DFT results

crystal  space group  measured  theory  average volume per atom [Å3/atom]
Ruddlesden-Popper barium orthostannate  I4/mmm  volume 16.17 Å³/atom (diffraction)  PBEsol  16
SrAg4CaO4  C2  -  MACE-MPA-0 (machine-learned potential)  18
Ge6S3Se2Te  P4/mmm  -  PBE  22
InAlO3  P63/mmc  -  PBEsol  11